Calculated properties

Crystal & Symmetry & Case & Method & Result & experimental value \\
\hline
ordered Sb2Se1.5Te1.5 & C2/m, no. 12 & at 1.5 GPa & DFT-LDA & V/N 28.0 Å³ per atom & - \\
ordered W0.5Mo0.5Se2 & P-6m2, no. 187 & - & rev-vdW-DF2 & Hill-averaged shear modulus GH 36.40 GPa; isotropic Young's modulus in the Voigt–Reuss–Hill (VRH) scheme 87.87 GPa; elastic modulus C11 184.0 GPa; elastic modulus C12 39.92 GPa; elastic modulus C13 11.68 GPa & - \\
NbCoO4 & Cmmm, no. 65 & - & DFT (PBEsol) & V/N 10.0 Å³ per atom & NbCoO4 (C2/m): volume = 11.76 Å³/atom (diffraction) \\
CdSnS3 & R32 & +1.5% shear strain between [0001] and [11-20] & DFT (PBEsol) & mean distance to the closest neighbouring atom 2.555 Å; smallest first-neighbour distance of cadmium 2.548 Å; maximum first-shell bond length around cadmium 2.825 Å & - \\